{"compound": "monoclinic V₂Sn₃Te₁₀", "space_group": "C2/m", "method": "MACE-MPA-0 (machine-learned potential)", "formation energy from the elements [eV/atom]": -0.2}
{"compound": "Ta2MoS5Se", "system": "neutral Se vacancy in a sheet, 36-atom cell", "method": "DFT-r2SCAN", "average DOS within approximately ±0.4 eV of the Fermi level [states/eV per atom]": 0.432}
{"compound": "9R-barium ruthenate", "space_group": "R3̄m", "system": "Bi_Ru (site 1 of 2), 1 out of 6", "method": "optPBE-vdW", "average DOS within approximately ±0.4 eV of the Fermi level [states/eV per atom]": 0.577}
{"compound": "Ta2WMo3N4", "space_group": "P4mm", "system": "(110) surface, 8.5 Å film", "method": "r²SCAN+SOC", "E_vac − EF [eV]": 3.7}
{"compound": "tetragonal V₅RhPt₄", "space_group": "P4/mmm", "system": "(110) face, d_slab = 5.7 Å", "method": "DFT-HSE06", "average DOS within approximately ±0.2 eV of the Fermi level [states/eV per atom]": 0.783}
{"compound": "cubic Mg₃Ga", "space_group": "Pm3̄m", "system": "(111) face, d_slab = 5.0 Å", "method": "DFT-PBEsol", "E_vac − EF [eV]": 4.0}
{"compound": "LaHBr2", "space_group": "P63/mmc", "method": "r²SCAN+D3(BJ)", "calculated Eg [eV]": 4.2}
{"compound": "FePd₂Zn", "system": "(110)-cut slab, ≈8-Å-thick layer", "method": "DFT-HSE06", "average DOS within approximately ±0.2 eV of the Fermi level [states/eV per atom]": 0.260, "electron spin polarization in an energy window around EF [%]": -47.57, "highest spin magnetic moment among all atomic sites [μ_B]": 3.509}
{"compound": "rhombohedral Ba₂LaRuO₆", "space_group": "R3̄", "system": "Ge_Ru, 1 out of 4", "method": "HSEsol", "remark": "not the ground state", "calculated max. energy gap near EF [eV]": 0.625, "total magnetization of the cell [μ_B]": 2, "highest spin magnetic moment among all atomic sites [μ_B]": 0.526}
{"compound": "orthorhombic Sr₂Ca₂MgZn₃", "space_group": "Fmmm", "method": "DFT-HSE06", "average DOS within approximately ±0.4 eV of the Fermi level [states/eV per atom]": 0.621}
{"compound": "monoclinic Ga₂AlAsSe₃", "space_group": "Cm", "system": "Ge_Al, 1 out of 6", "method": "DFT (LDA)", "remark": "doubtful: it includes the strain energy of another functional's geometry", "substitution energy E_sub [eV]": 2.1}
{"compound": "rhombohedral Li₂TlAsI₆", "space_group": "R3̄", "system": "(101̄0) face, d_slab = 8.3 Å", "method": "DFT-r2SCAN", "CBM depth below vacuum [eV]": 4.8}
{"compound": "monoclinic Ta₂WGe₃Si₃", "space_group": "C2", "system": "(001) face, d_slab = 13.2 Å", "method": "optB88-vdW", "E_vac − EF [eV]": 4.5}
{"compound": "triclinic SnPtTa₄Te₁₂", "space_group": "P1̄", "method": "TM", "remark": "doubtful: it includes the strain energy of another functional's geometry", "enthalpy of mixing ΔH_mix from the C2/m end members PtTa₂Te₆ and SnTa₂Te₆ [meV atom⁻¹]": 9.518}
{"compound": "RbNaCd2Bi2", "space_group": "P4mm", "method": "PET-MAD-S 1.6 (machine-learned potential)", "volume per atom [Å3/atom]": 34}
{"compound": "monoclinic Pt₃Se₄Te₂", "space_group": "Cm", "system": "2D form, 2-layer-thick film", "method": "HSE06+D3(BJ)", "remark": "doubtful", "CBM depth below vacuum [eV]": 4.0}
{"compound": "Zr4CoPd", "space_group": "P4/mcc", "method": "DFT-PBEsol", "average DOS within approximately ±0.4 eV of the Fermi level [states/eV per atom]": 1.131}
{"compound": "tetragonal Ti₂Pt₉In", "space_group": "P4/mmm", "method": "HISS", "average DOS within approximately ±0.4 eV of the Fermi level [states/eV per atom]": 0.295}
{"compound": "LiSn₃BiTe₅", "system": "(112̄0)-cut slab, film thickness ~9 Å, plane indexed on the ordered lattice", "method": "HSE03", "CBM depth below vacuum [eV]": 3.9}
{"compound": "ThPt2Si2", "space_group": "Fmmm", "method": "DFT-PBEsol", "θD from elastic constants [K]": 269.2}
{"compound": "rhombohedral HgGa₄Sb₄Te", "space_group": "R3m", "system": "Sn_Sb (site 3 of 4), 1 out of 16", "method": "DFT-HSE06", "calculated max. energy gap near EF [eV]": 0.384, "calculated energy gap between occupied and unoccupied states [eV]": 0.000}
{"compound": "Ni3Sb", "space_group": "Pm-3n", "system": "neutral Sb vacancy, 32-atom cell, Sb-rich", "method": "DFT-PBEsol", "formation energy E_f [eV]": 4.0}
{"compound": "ThSi2-type uranium disilicide", "expt.": "volume = 18.14 Å³/atom (diffraction)", "method": "MACE-MPA-0 (machine-learned potential)", "volume per atom [Å3/atom]": 18}
{"compound": "hexagonal gallium(II) sulfide", "system": "Al_Ga, 1 out of 16", "method": "HSE06+D3(BJ)", "remark": "doubtful: it includes the strain energy of another functional's geometry", "substitution energy E_sub [eV]": -0.5}